compound; space group; system; experiment; theory; remark; result
As₂OS₂; No. 129; -; -; rVV10; -; lowest q = 0 optical phonon frequency ν_opt (minus sign if imaginary) -243.5 cm-1
Ba₃Y₄O₉; No. 146; (0001)-plane biaxial strain: +2.4%, cell clamped out of plane; unstrained Ba3Y4O9 (R3): band gap = 5.59 eV (powder, diffuse reflectance); HSE06; -; calculated energy band gap 4.74 eV
MgAs₂O₆; No. 113; -; -; SevenNet-0 (machine-learned potential); -; lowest q = 0 optical phonon frequency ν_opt (minus sign if imaginary) 108.9 cm-1
ScNbCoSi₂; No. 12; -; -; PET-OMat-S (machine-learned potential); -; ΔH_f -0.75 eV/atom
RbKCsP; P63mc; -; -; LDA; -; volume 36.3 A^3/atom
CSe₂; No. 64; -; -; r²SCAN+rVV10; -; "energy at which optical absorption first reaches 10 per micrometre 2.515 eV; reflectivity R(λ = 589 nm) 25.58 %; index of refraction at 589 nm 3.046; extinction coefficient at 589 nm 0.002; index of refraction at 193 nm 1.355; extinction coefficient at 193 nm 0.517"
MgCuSTe; P4/mmm; at 3 GPa; -; r2SCAN; doubtful; reflectivity R(λ = 589 nm) 15.64 %
AgCN; No. 160; biaxially strained by +0.5% in the (112̄0) plane; -; PET-OMAD-S+D3(BJ) (machine-learned potential); doubtful: it relaxed to a cell whose proportions differ from the given one's by over 8%; volume 16.0 A^3/atom
Li₃AgSc₄Se₈; No. 164; -; -; PBEsol; -; "direction-averaged hole mass m_h (harmonic mean) 0.279 mₑ; modulus of rigidity (Hill average) 32.32 GPa; Hill-averaged Young's modulus 81.34 GPa; C11 112.2 GPa; C12 39.07 GPa"
MgLi2PbS4; I-42m; -; -; PBEsol; -; lowest q = 0 optical phonon frequency ν_opt (minus sign if imaginary) 89.45 cm-1
CaCdGe₂As₄; No. 1; -; -; LDA; doubtful: it includes the strain energy of another functional's geometry; ΔH_f -0.22 eV/atom
Hf₃SiO₈; No. 121; -; -; HSE06+BSE; -; "binding energy of the first direct exciton 0.950 eV; lowest bright exciton energy 5.972 eV; index of refraction at 589 nm (excitons included) 2.052"